Calculated properties

zinc-blende BP (space group F-43m), (110) surface, 9.6 Å film by r2SCAN → computed band gap 0.73 eV; vs expt.: bulk BP (F-43m): band gap 2.0 eV (300 K)
BiSbS3 (space group R3m), sheet, 1 layer by HSE06@PBE → computed band gap 1.43 eV
AlGaInAs3, (11-20) surface slab, about 8 Å thick, orientation given in the ordered crystal's axes, with antimony in place of the outermost arsenic by r2SCAN+D4 → computed band gap 1.25 eV
La2ScTiO6 (space group I4/m) by PBE → computed band gap 0.00 eV